Bi12SnO20 (I23) by HSE06 hybrid DFT => calculated band-gap energy 3.51 eV [lab value: band gap 2.86 eV (powder, 295 K, diffuse reflectance)]
GaAsS₃ (Cmc2₁) by G0W0 with spin-orbit coupling => calculated band-gap energy 1.43 eV
Ba₂Te₃ (P1̄) by HSE06 hybrid DFT => calculated band-gap energy 1.45 eV
TiYSbO₆ (P312) by HSE06 hybrid DFT => calculated band-gap energy 4.64 eV
ScBO₃ (scandium orthoborate) (Cmcm) by r2SCAN meta-GGA => calculated band-gap energy 4.56 eV
Sr₅Br₈Cl₂ (P4/n) by r2SCAN meta-GGA => calculated band-gap energy 5.26 eV
ZrCaP₂ (R3̄m) by HSE06 hybrid DFT => calculated band-gap energy 0.00 eV
Cr₂HgSe₃S (Imm2) by HSE06 hybrid DFT => calculated band-gap energy 0.54 eV